First-principles data

ScSi2 (space group Cmcm), on the lattice of ScGe2
functional: HSEsol
theoretical bandgap energy: 0.00 eV

trigonal Sc3As2S (space group P-3m1)
functional: MACE-MPA-0 (machine-learned potential)
remark: without LO-TO splitting
highest optical phonon frequency at Γ: 261 cm⁻¹

hexagonal Co2Ru3W (space group P-6m2)
functional: r2SCAN+rVV10
E_f: 0.22 eV atom⁻¹

Ta5V (space group P4/mmm)
functional: rev-vdW-DF2
density of electronic states g(E) within roughly 0.2 eV on either side of the Fermi level: 1.465 states/eV per atom

tetragonal ZnCu2Sc3 (space group P4/mmm)
functional: HSE
mean atomic volume: 17.9 Å3/atom

Nb3W5 (space group I-4m2)
functional: BEEF-vdW
mean atomic volume: 16.8 Å3/atom

tetragonal Rh2CaGeP (space group I4mm)
functional: GGA-PBEsol
mean atomic volume: 16.4 Å3/atom

orthorhombic GaAl3Mo4Zr4 (space group Amm2), -2.4% (001) biaxial strain
functional: r²SCAN
density of electronic states g(E) within roughly 0.4 eV on either side of the Fermi level: 0.502 states/eV per atom
mean in-plane normal stress in the tension-positive convention: -7.301 GPa

monoclinic Mg4Ca4SeSTe6 (space group Pm)
functional: r²SCAN
Mg–neighbour distance averaged over the 4 closest atoms: 2.759 Å
Ca–neighbour distance averaged over the 4 closest atoms: 3.028 Å

rhombohedral SnBaNa2Br6 (space group R3)
functional: GGA-PBEsol
static k value: 10.0

monoclinic In2BNP2 (space group Cm), [001] axis strained by -2.25%, remaining dimensions unchanged
functional: MACE-MPA-0 (machine-learned potential)
lowest optical-branch frequency at the BZ center (negative for an imaginary mode): 67.08 cm⁻¹

orthorhombic Mo2GeSi3 (space group Amm2)
functional: r²SCAN
remark: without LO-TO splitting
highest optical phonon frequency at Γ: 412 cm⁻¹

tetragonal TiZrSi (space group I4/mmm)
functional: r²SCAN
length of lattice vector a: 3.778 Å
lattice parameter c: 14.76 Å
density: 5.271 g/cm3
mean nearest-neighbour distance: 2.710 Å

tetragonal CdRb3H5 (space group I4/mcm), +0.8% (001) biaxial strain
functional: PET-MAD-S 1.6 (machine-learned potential)
ΔE vs. the undeformed cell: 0.214 meV per atom
mean in-plane normal stress in the tension-positive convention: 0.203 GPa

hexagonal InV3C2 (space group P63/mmc)
functional: GGA-PBEsol
ρ(300 K): 24.8 micro-ohm cm

tetragonal Ag2RhSc (space group I4/mmm)
functional: r²SCAN
density: 9.057 g/cm3
mean nearest-neighbour distance: 2.714 Å
length of lattice vector a: 3.838 Å
lattice parameter c: 9.052 Å
average nearest-neighbor distance at the 12-coordinate Ag site: 2.883 Å

orthorhombic OsNb11 (space group Immm), at 3 gigapascals
functional: r²SCAN
density of electronic states g(E) within roughly 0.4 eV on either side of the Fermi level: 1.056 states/eV per atom

Pd, [111] axis strained by +1.6%, remaining dimensions unchanged
functional: optB88-vdW
basal-plane resistivity scaling figure of merit (ρ0λ): 4.236 10⁻¹⁶ Ω m²
ρλ along the c-axis: 4.899 10⁻¹⁶ Ω m²
ΔE vs. the undeformed cell: 2.991 meV per atom
uniaxial stress (tension positive): 3.816 GPa

trigonal Pt2LaSrSb2 (space group P-3m1)
functional: HSE
bulk modulus K: 78 GPa

tetragonal InNbTa (space group I4mm)
functional: HSE12s
theoretical bandgap energy: 0.00 eV

orthorhombic MgO2 (space group Pnnm)
functional: PET-OMat-S (machine-learned potential)
Γ-point frequency of the computational cell's topmost phonon branch: 897.2 cm⁻¹

trigonal MoRbSeO6 (space group P312), using the RbMoTeO6 cell parameters
functional: PBEsol+U
remark: doubtful: a missing or small moment may come from starting with too little spin, or none
density of electronic states g(E) within roughly 0.2 eV on either side of the Fermi level: 0.197 states/eV per atom

AuCuAl2Se4 (space group I-4)
functional: GGA-PBEsol
mean atomic volume: 22.5 Å3/atom

hexagonal La2O3 (space group P-3m1), +2.4% (10-10) biaxial strain
functional: GGA-PBEsol
ΔE vs. the undeformed cell: 6.207 meV per atom
mean in-plane normal stress in the tension-positive convention: 2.642 GPa

tetragonal Si3Ge2Sn (space group I-4m2), uniaxial strain ∥ [001]: +2.4%
functional: r²SCAN
ΔE vs. the undeformed cell: 4.263 meV per atom
uniaxial stress (tension positive): 2.583 GPa

GeSb2Te4 (space group R3m), +2% biaxial strain in the (0001) plane
functional: vdW-DF3-opt2
remark: without LO-TO splitting
highest optical phonon frequency at Γ: 171 cm⁻¹
experiment: GeSb2Te4 (alloy, R-3m): highest zone-centre phonon 172.5 cm⁻¹ (film, Raman scattering at 633 nm)

cubic Ga4AsBi3 (space group P-43m)
functional: SevenNet-0 (machine-learned potential)
E_f: -0.04 eV atom⁻¹

orthorhombic InZrSc2 (space group Pmm2)
functional: DFT-LDA
E_f: -0.26 eV atom⁻¹

CdSnAs2 (space group P-4m2), -1.2% biaxial strain in the (001) plane
functional: GGA-PBEsol
mean atomic volume: 27.7 Å3/atom

triclinic Fe4AsP3Te4 (space group P1)
functional: HSE
mean atomic volume: 16.6 Å3/atom

TiFeCoGa (space group F-43m)
functional: vdW-DF2
density of electronic states g(E) within roughly 0.2 eV on either side of the Fermi level: 0.239 states/eV per atom
⟨vF⟩: 2.000 10⁵ m/s

rhombohedral CrRbF6 (space group R-3), biaxially strained by -3.6% in the (0001) plane, cell otherwise fixed
functional: GGA-PBEsol
largest single-site spin moment (m_max): 0.886 Bohr magnetons
ΔE vs. the undeformed cell: 4.494 meV per atom
mean in-plane normal stress in the tension-positive convention: -1.569 GPa